Simulation summary

According to HSE06, V4C2AsSe in P-6m2 (remark: doubtful: it includes the strain energy of another functional's geometry) has an enthalpy of formation of -0.65 eV per atom.
According to PBEsol+D3(BJ)-ATM, ordered Rb2Te0.5Se0.5 in P4/mmm has an enthalpy of formation of -1.04 eV per atom.
At the GAM level, La2 O2 P1 Sb1 Zn2 in P4mm (+1.5% [100] uniaxial strain) (remark: without LO-TO splitting) shows a top zone-centre optical mode of 383 cm-1.
At the HSE06 level, ilmenite-type zinc metatitanate in R-3 shows an atomic volume of 10.3 Å³/atom.
According to LDA, ordered Ag2AuTa0.5Nb0.5S4 in P-4m2 has a calculated band-gap energy of 0.89 eV.
At the PBEsol level, Cu3 Ni1 Pd1 Sc1 in R3m shows a density of electronic states g(E) within roughly 0.4 eV on either side of the Fermi level of 0.470 states/eV per atom, a VRH shear modulus G of 72.99 GPa, a Young's modulus (Voigt–Reuss–Hill average) of 190.3 GPa, a max. Γ phonon freq. (computed cell) of 363.2 cm-1, a mixing energy relative to ScPdNi4 and ScPdCu4 in the F-43m structure of -12.11 meV per atom and a polycrystalline Poisson's ratio ν (Hill average) of 0.304.
According to OFR2, N1 Ni3 Pt1 in Pm-3m has a density of electronic states g(E) within roughly 0.2 eV on either side of the Fermi level of 1.351 states/eV per atom.
According to PBEsol, Al5 As1 Bi2 Se3 in Pmm2 has a vL (polycrystal) of 3.468 km/s, a transverse elastic wave velocity in the polycrystal of 1.952 km/s and a Debye temperature from elastic constants of 213.2 K.
According to HSE06, ordered K1.5Na0.5S2O5 in Pm has a calculated band-gap energy of 4.62 eV.
According to PBEsol, ordered YSi0.5Ge0.5 in Amm2 has an atomic volume of 21.5 Å³/atom.
At the r2SCAN+D3(BJ)-ATM level, C49-titanium disilicide (+3% [001] uniaxial strain) shows an atomic volume of 14.2 Å³/atom. Experimentally, unstrained TiSi2 (Fddd) has a volume of 14.14 Å³/atom (diffraction).
According to r2SCAN, chalcopyrite silver indium ditelluride (+2.25% [110] uniaxial strain, lateral dimensions fixed) has a softest optical mode frequency at q = 0 (negative if unstable) of 30.54 cm-1.